First-principles data

Formula	Space group	System	Method	Result	experimental value
Al2As2Ca	R-3m, No. 166	-	DFT-r2SCAN	calculated Eg^dir 1.437 eV	-
GeSi5	Imm2	on the lattice of SnSi5	GW (G₀W₀@r2SCAN)	calculated Eg^dir 1.790 eV	-
OsP4	C222_1, No. 20	-	DFT-r2SCAN	calculated Eg^dir 1.255 eV	OsP4 (h, triclinic, P-1): band gap = 0.6 eV (powder, 450 to 500 K, thermal gap, twice the resistivity activation energy, resistivity vs temperature)
ordered Zn0.25Mg0.75S0.75Se0.25	R3m, No. 160	under biaxial strain of +1.5% in the (11-20) plane	DFT-HSE06	calculated Eg^dir 3.128 eV	-
O8Se3Te	Ama2, No. 40	under uniaxial strain of -2% in the [010] direction	DSH	calculated Eg^dir 6.031 eV	-
O5STi3	P31m, No. 157	-	DD-PBE0	calculated Eg^dir 3.681 eV	-
chalcostibite CuSbS2	Pnma	at 6 GPa	DFT-PBEsol	calculated Eg^dir 1.110 eV	CuSbS2 (Pnma) at ambient pressure: smallest direct gap = 1.45 eV (powder, diffuse reflectance)
Ag2ZnGeS4	I-42m	-	DFT-HSE06	calculated Eg^dir 1.729 eV; mh* (harmonic average over directions) 0.452 m_e; G_VRH 22.32 GPa; Hill Young's modulus EH 59.75 GPa; C11 76.43 GPa; C12 52.65 GPa	band gap = 2.5 eV (tetragonal)